compound  theory  volume [Å3/atom]  experiment
orthorhombic SrPbO$_3$  vdW-DF3-opt2  15  volume 14.54 Å³/atom (diffraction)